MACE-MPA-0 (machine-learned potential) predicts that AuAgK$_{2}$Se$_{2}$ (space group Amm2) has a volume of 28.8 Å³ per atom.
Measurements on Zn2CaSb2 (P-3m1) find a volume of 25.50 Å³/atom (diffraction). PET-MAD-S 1.6 (machine-learned potential) gives Zn$_{2}$CaSb$_{2}$ (space group P$\bar{3}$m1) a volume of 25.5 Å³ per atom.